DFT results

According to rev-vdW-DF2, FeI2 (space group P-3m1) has a lattice parameter a of 3.962 angstrom, a c-axis length of 6.708 angstrom, a crystal density of 5.640 g/cm3, a mean distance to the closest neighbouring atom of 2.803 angstrom and an avg. interlayer spacing of 6.708 angstrom. In the lab, it shows a = 4.03 Å and a density of 5.3 g/cm³ (hexagonal, 298 K). According to PET-OMAD-S (machine-learned potential), SnSi₂ (space group I-4m2, tetragonal) has a volume per atom of 24 Å^3/atom. At the DFT-PBE level, the CoCu(11-20) surface (space group P-6m2, hexagonal) (t_film = 8.6 Å) shows a work function Φ of 4.2 eV. According to DFT (r2SCAN), a neutral oxygen vacancy defect (VO) in ScAgO₂ (space group P6₃/mmc, hexagonal) (supercell size: 32 atoms, reference: pure elements) (remark: doubtful: it includes the strain energy of another functional's geometry) has a formation enthalpy of 5.0 eV. According to rev-vdW-DF2, a freestanding sheet of PbI₂ (space group Cmce, orthorhombic) (1L) has a calculated band gap E_g of 2.5 eV. In experiments on PbI2 (R-3m), the band gap is 2.98 eV (film, 1 layer, scanning tunnelling spectroscopy). At the MACE-MPA-0 (machine-learned potential) level, TiGeCSi (space group P3m1, trigonal) (remark: doubtful: it relaxed to a cell whose proportions differ from the given one's by over 8%) shows a volume per atom of 16 Å^3/atom. According to PBE+D3(BJ), a freestanding sheet of Bi₂Sb₄Se₃Te₆ (space group C2/m, monoclinic) (1L) has a mean distance to the closest neighbouring atom of 2.986 angstrom, a vertical height h between the lowest and highest atoms of 7.222 angstrom, a lattice parameter a of 4.199 angstrom and a unit-cell parameter b of 21.84 angstrom. According to DFT-PBEsol, the In₂AlNSb₂(100) surface (space group I-4m2, tetragonal) (t_film = 4.1 Å) has a mean distance to the closest neighbouring atom of 2.364 angstrom, an extent of the slab's atomic coordinates along the surface normal of 4.666 angstrom and a shortest nearest-neighbor distance of 2.047 angstrom.